Calculated properties

triclinic KGaBr6 [P1]
functional: r²SCAN
bulk modulus K: 7 GPa

Au2Al2SeS3 [C2]
functional: r²SCAN
bulk modulus K: 35 GPa

tetragonal Mn2CoNi9 [P4/mmm]
functional: MEAM (force field)
bulk modulus K: 182 GPa

rhombohedral Ag3AuS2 [R32]
functional: r²SCAN
bulk modulus K: 48 GPa

GeSeO [P31]
functional: PBEsol
bulk modulus K: 33 GPa

trigonal Na2BeGeP2 [P3m1]
functional: SevenNet-l3i5 (machine-learned potential)
bulk modulus K: 43 GPa

Ca2LaPt2PdGa3 [Amm2]
functional: PET-OMat-S (machine-learned potential)
bulk modulus K: 75 GPa

tetragonal In2BiP [P-4m2]
functional: LDA
bulk modulus K: 51 GPa

HfTiCu [Cmmm]
functional: PET-OMat-S (machine-learned potential)
bulk modulus K: 113 GPa

tetragonal MnCuNi2Al4 [P4/mmm]
functional: MACE-MPA-0 (machine-learned potential)
bulk modulus K: 124 GPa

Co2Pt7 [P-31m]
functional: PET-OMat-S (machine-learned potential)
bulk modulus K: 219 GPa

rhombohedral Ta5C3Sb2 [R-3m]
functional: PET-OMat-S (machine-learned potential)
bulk modulus K: 195 GPa

rhombohedral Ag3Ru4 [R-3m]
functional: PET-OMAD-S (machine-learned potential)
bulk modulus K: 185 GPa

rhombohedral VPd2Au [R-3m]
functional: SevenNet-0 (machine-learned potential)
bulk modulus K: 151 GPa

tetragonal Na2InAlTe4 [I-4]
functional: PBEsol
bulk modulus K: 20 GPa

CoPt6Cu5 [Immm]
functional: PET-OMat-S (machine-learned potential)
bulk modulus K: 186 GPa

orthorhombic Pd6AuAl2 [Fmmm]
functional: PBEsol
bulk modulus K: 184 GPa

tetragonal RbAgC2 [P4_2/mmc]
functional: r²SCAN
bulk modulus K: 26 GPa

tetragonal CaRh2Sn7 [I4/mmm]
functional: PBEsol
bulk modulus K: 78 GPa

orthorhombic MgZn3Se2Te2 [Pmm2]
functional: PET-OMat-S+D3(BJ) (machine-learned potential)
bulk modulus K: 51 GPa

monoclinic Hf5Au [C2/m]
functional: PET-MAD-S 1.6 (machine-learned potential)
bulk modulus K: 101 GPa

cubic Pt7Al [Fm-3m]
functional: MACE-MPA-0 (machine-learned potential)
bulk modulus K: 251 GPa

3R-NbS2 [R3m]
functional: rVV10
bulk modulus K: 51 GPa
expt.: bulk modulus = 57 GPa (3-layer polytype, powder X-ray diffraction in a diamond anvil cell to 14 GPa)

rhombohedral NaAg2AlCl6 [R3]
functional: PBEsol
bulk modulus K: 35 GPa

hexagonal BaRh3Ge2 [P6/mmm]
functional: PET-OMAD-S (machine-learned potential)
bulk modulus K: 133 GPa

tetragonal MnCoSi [I4mm]
functional: PBEsol
bulk modulus K: 233 GPa

tetragonal CeYLi4In2 [P4/mmm]
functional: MACE-MPA-0 (machine-learned potential)
bulk modulus K: 47 GPa

tetragonal CdAl2Te4 [P-42m]
functional: LDA
bulk modulus K: 37 GPa

hexagonal PbHSeBr [P6_3mc]
functional: r²SCAN
bulk modulus K: 15 GPa

BaSiO3 [R-3m]
functional: rigid-ion Morse (force field)
bulk modulus K: 140 GPa

rhombohedral MoPF6 [R-3]
functional: MACE-MPA-0 (machine-learned potential)
remark: doubtful: it relaxed to a cell whose proportions differ from the given one's by over 8%
bulk modulus K: 37 GPa

orthorhombic Ti3Ta3Si4 [Amm2]
functional: PET-OMat-S (machine-learned potential)
bulk modulus K: 174 GPa